Calculated properties

compound; space group; method; volume [Å³/atom]; observed
dimanganese arsenide (Mn2As); F-43m, no. 216; SevenNet-l3i5 (machine-learned potential); 13.9; Mn2As (P4/nmm): volume = 14.86 Å³/atom (diffraction)